DFT results

With PBE+D3(BJ), we obtain for W<sub>3</sub>VS<sub>8</sub> [P-6m2] a lattice constant a of 3.152 Å, a lattice constant c of 23.96 Å, a density of 6.920 g/cm³ and a mean distance to the nearest neighbour of 2.392 Å.
With PBEsol, we obtain for Na<sub>4</sub>SnO<sub>4</sub> [P-1] (-4.5% uniaxial strain along [001]) a lattice constant a of 5.949 Å, a lattice constant b of 5.950 Å, a lattice constant c of 8.449 Å, a density of 3.442 g/cm³, a mean distance to the nearest neighbour of 2.119 Å and a shortest distance from Na to its first shell of neighbours of 2.260 Å.
Calculations on ordered In<sub>0.5</sub>Al<sub>0.5</sub>N [I-42d] (+2.4% biaxial strain in the (001) plane) with PBEsol yield a lattice constant a of 4.812 Å, a lattice constant c of 8.919 Å, a density of 5.461 g/cm³, a mean distance to the nearest neighbour of 1.976 Å, a shortest distance from Al to its first shell of neighbours of 1.909 Å and a longest distance from Al to its first shell of neighbours of 1.909 Å.
Calculations on Nb2O5 [I4/mmm] (at 5 GPa) with PBE yield a lattice constant a of 5.238 Å, a lattice constant c of 9.412 Å, a density of 3.418 g/cm³, a mean distance to the nearest neighbour of 1.895 Å and a mean distance from the Nb site to its 5 nearest neighbours of 1.905 Å. Measurements on Nb2O5 (phase not stated) at ambient pressure find a density of 4.47 g/cm³.
Calculations on rock-salt LaS [Fm-3m] with PBEsol yield a lattice constant a of 5.803 Å, a density of 5.810 g/cm³ and a mean distance to the nearest neighbour of 2.902 Å. Measurements on LaS (Fm-3m) find a = 5.86 Å (NaCl type) and a density of 5.75 g/cm³ (cubic).
With PBE+U, we obtain for Ba3TiMn2O9 [Cmm2] a lattice constant a of 5.584 Å, a lattice constant b of 16.75 Å and a lattice constant c of 4.147 Å.
Calculations on NbZr<sub>3</sub>N<sub>4</sub> [Cmmm] with PBE yield a lattice constant a of 6.431 Å, a lattice constant b of 9.093 Å, a lattice constant c of 3.222 Å, a density of 7.448 g/cm³, a mean distance to the nearest neighbour of 2.271 Å and a shortest distance from Zr to its first shell of neighbours of 2.273 Å.
With PBE, we obtain for ordered PbS<sub>0.5</sub>Se<sub>0.5</sub> [Pmm2] a lattice constant a of 4.321 Å, a lattice constant b of 6.115 Å, a lattice constant c of 4.360 Å, a density of 7.574 g/cm³ and a mean distance to the nearest neighbour of 2.968 Å.
With PBEsol, we obtain for MnFeNi<sub>6</sub> [Cmmm] a lattice constant a of 6.999 Å, a lattice constant b of 14.00 Å, a lattice constant c of 3.502 Å, a density of 8.961 g/cm³ and a mean distance to the nearest neighbour of 2.458 Å.
With r2SCAN, we obtain for D023 HfAl<sub>3</sub> a lattice constant a of 3.973 Å, a lattice constant c of 17.05 Å, a density of 6.401 g/cm³, a mean distance to the nearest neighbour of 2.810 Å, a shortest distance from Hf to its first shell of neighbours of 2.811 Å and a longest distance from Hf to its first shell of neighbours of 2.983 Å. As measured, it has a = 3.98 Å (ZrAl3 type (DO23), slightly Al-rich) and a density of 6.31 g/cm³ (X-ray).
Calculations on MgZn<sub>5</sub>O<sub>6</sub> [Cm] (-0.75% biaxial strain in the (001) plane) with PBE yield a lattice constant a of 11.90 Å, a lattice constant b of 3.269 Å, a lattice constant c of 7.820 Å, a density of 5.038 g/cm³, a mean distance to the nearest neighbour of 1.992 Å and a shortest distance from O to its first shell of neighbours of 1.975 Å.
Calculations on ordered Zr<sub>0.75</sub>Ti<sub>0.25</sub>O<sub>2</sub> [Amm2] with PBE yield a lattice constant a of 3.582 Å, a lattice constant b of 7.113 Å, a lattice constant c of 10.60 Å, a density of 5.527 g/cm³ and a mean distance to the nearest neighbour of 2.007 Å.
Calculations on FeGa3 [P42/mnm] (+2.4% biaxial strain in the (001) plane) with r2SCAN yield a lattice constant a of 6.334 Å, a lattice constant c of 6.328 Å, a density of 6.933 g/cm³, a mean distance to the nearest neighbour of 2.380 Å, a shortest distance from Fe to its first shell of neighbours of 2.378 Å and a longest distance from Fe to its first shell of neighbours of 2.816 Å. Experimentally, unstrained FeGa3 (P42/mnm) has a = 6.26, c = 6.58 Å (diffraction).
With r2SCAN, we obtain for Mo<sub>3</sub>Al [Immm] a lattice constant a of 3.177 Å, a lattice constant b of 4.410 Å, a lattice constant c of 8.791 Å, a density of 8.489 g/cm³, a mean distance to the nearest neighbour of 2.657 Å and a shortest distance from Al to its first shell of neighbours of 2.718 Å. When Mo3Al (Pm-3n) is measured, the density is 8.2 g/cm³.
With PBEsol, we obtain for TaWCo<sub>6</sub> [P-6m2] a lattice constant a of 5.080 Å, a lattice constant c of 4.078 Å, a density of 13.09 g/cm³, a mean distance to the nearest neighbour of 2.461 Å, a shortest distance from Co to its first shell of neighbours of 2.409 Å and a longest distance from Co to its first shell of neighbours of 2.671 Å.
Calculations on rock-salt SnTe with PBEsol yield a lattice constant a of 6.281 Å, a density of 6.603 g/cm³ and a mean distance to the nearest neighbour of 3.140 Å. As measured, it has a = 6.28 Å (cubic) and a density of 6.5 g/cm³ (cubic, 298 K).
With PBE, we obtain for Na<sub>2</sub>MnCl<sub>4</sub> [Pbam] (no spin) a lattice constant a of 6.751 Å, a lattice constant b of 11.86 Å, a lattice constant c of 3.677 Å, a density of 2.738 g/cm³ and a mean distance to the nearest neighbour of 2.483 Å. Experimentally, Na2MnCl4 (Pbam) has a = 6.93, b = 11.86, c = 3.86 Å (diffraction, on the paper's own axes). Experimentally, Na2MnCl4 (Sr2PbO4 type, Pbam) has a density of 2.54 g/cm³ (single crystal, X-ray density).
Calculations on ZrS<sub>2</sub> [P2<sub>1</sub>/c] (+1.5% uniaxial strain along [001]) with PBEsol yield a lattice constant a of 6.048 Å, a lattice constant b of 6.306 Å, a lattice constant c of 6.394 Å, a density of 4.291 g/cm³, a mean distance to the nearest neighbour of 2.517 Å and a shortest distance from Zr to its first shell of neighbours of 2.467 Å. Measurements on unstrained ZrS2 (hexagonal, P-3m1) find a density of 3.82 g/cm³ (298 K).
With rev-vdW-DF2, we obtain for ordered Si<sub>1.5</sub>Ge<sub>0.5</sub>C [P3m1] (at 1 GPa) a lattice constant a of 3.023 Å, a lattice constant c of 20.91 Å, a density of 3.632 g/cm³, a mean distance to the nearest neighbour of 1.976 Å, a shortest distance from Si to its first shell of neighbours of 1.859 Å and a longest distance from Si to its first shell of neighbours of 1.901 Å.
With rev-vdW-DF2, we obtain for AsAl<sub>3</sub>B<sub>2</sub>N<sub>6</sub> [P3m1] (at 3 GPa) a lattice constant a of 2.905 Å, a lattice constant c of 15.34 Å, a density of 3.876 g/cm³, a mean distance to the nearest neighbour of 1.730 Å, a shortest distance from B to its first shell of neighbours of 1.513 Å and a longest distance from B to its first shell of neighbours of 1.730 Å.
Calculations on ordered Mg<sub>0.2</sub>Cd<sub>0.6</sub>Zn<sub>0.2</sub>Te [Cm] (-1% biaxial strain in the (001) plane) with r2SCAN yield a lattice constant a of 14.96 Å, a lattice constant b of 4.508 Å, a lattice constant c of 11.20 Å, a density of 5.327 g/cm³, a mean distance to the nearest neighbour of 2.742 Å and a shortest distance from Mg to its first shell of neighbours of 2.773 Å.
With PBEsol, we obtain for chalcopyrite CuGaSe<sub>2</sub> [I-42d] (-0.5% uniaxial strain along [001]) a lattice constant a of 5.579 Å, a lattice constant c of 11.02 Å, a density of 5.637 g/cm³, a mean distance to the nearest neighbour of 2.393 Å, a shortest distance from Ga to its first shell of neighbours of 2.432 Å and a longest distance from Ga to its first shell of neighbours of 2.432 Å. In experiments on unstrained CuGaSe2 (I-42d), a = 5.618 Å. In experiments on unstrained CuGaSe2 (chalcopyrite, I-42d), the density is 5.56 g/cm³.
Calculations on NiFe [C2/m] with PBE yield a lattice constant a of 8.352 Å, a lattice constant b of 2.526 Å, a lattice constant c of 4.399 Å, a density of 8.327 g/cm³, a mean distance to the nearest neighbour of 2.466 Å and a β of the conventional cell of 100.1 °. Experiment gives NiFe (tetrataenite, P4/mmm) a density of 8.275 g/cm³ (calculated from cell).
With PBEsol, we obtain for chalcopyrite CuInSe<sub>2</sub> [I-42d] (-1% biaxial strain in the (001) plane) a lattice constant a of 5.710 Å, a lattice constant c of 11.76 Å, a density of 5.826 g/cm³, a mean distance to the nearest neighbour of 2.447 Å, a shortest distance from Cu to its first shell of neighbours of 2.391 Å and a longest distance from Cu to its first shell of neighbours of 2.391 Å. As measured, unstrained CuInSe2 (chalcopyrite, I-42d) has a density of 5.77 g/cm³. As measured, unstrained CuInSe2 (I-42d) has a = 5.788, c = 11.604 Å (diffraction).